First-principles data

cubic PbTiO3 in Pm-3m by PET-OMat-S+D3(BJ) (machine-learned potential) (remark: without LO-TO splitting) → highest optical phonon frequency at Γ 480 cm⁻¹; vs observed: PbTiO3 (tetragonal perovskite, P4mm): highest zone-centre phonon = 626.8 cm⁻¹ (ceramic, 300 K, unpolarised Raman)